| crystal | symmetry | case | expt. | theory | remark | result |
|---|---|---|---|---|---|---|
| Cu2InO4 | I41/a, no. 88 | - | - | r²SCAN | - | spin polarisation near the Fermi level 82.64 %; largest spin moment on one atom 0.309 μB |
| ordered AmAs0.25P0.75 | Pm-3m, no. 221 | - | - | PBEsol | - | spin polarisation near the Fermi level 99.03 %; largest spin moment on one atom 5.773 μB |
| CoNi5Cu4 | P4/mmm | -1.6% uniaxial strain along [100] | - | r²SCAN | doubtful | spin polarisation near the Fermi level -48.10 % |
| MnFeCoNi5 | Amm2, no. 38 | - | - | r²SCAN | doubtful: two programs disagree under PBEsol | spin polarisation near the Fermi level -47.20 % |
| UNi2P2 | I4/mmm, no. 139 | ε_[110] = +2.25%, uniaxial | - | PBEsol | - | spin polarisation near the Fermi level 44.69 %; largest spin moment on one atom 1.429 μB; energy relative to the unstrained cell 3.874 meV/atom; uniaxial stress, positive in tension 4.055 GPa |
| CaNiO2 | P4/mmm | at 12 GPa | - | LDA (VWN) | doubtful | spin polarisation near the Fermi level -33.13 % |
| VSn2S3Te2Se | Cm | on the lattice of TaSn2S3Te2Se | - | MS0 | - | spin polarisation near the Fermi level 24.97 %; largest spin moment on one atom 1.504 μB |
| hematophanite (Pb4Fe3O8Cl) | - | - | ordered moment 3.94 μB (for Fe, at 10 K, by neutron diffraction, on a powder) | PBEsol | - | spin polarisation near the Fermi level -66.64 %; largest spin moment on one atom 3.556 μB |
| MnFe5CoGe | P2/m, no. 10 | (100) in-plane biaxial strain of +3% | - | PBEsol | - | spin polarisation near the Fermi level 0.21 %; largest spin moment on one atom 2.448 μB; energy relative to the unstrained cell 25.39 meV/atom; mean in-plane stress, positive in tension 11.44 GPa |
| V5CrFe4 | P4/mmm, no. 123 | - | - | TM | doubtful | spin polarisation near the Fermi level 56.97 % |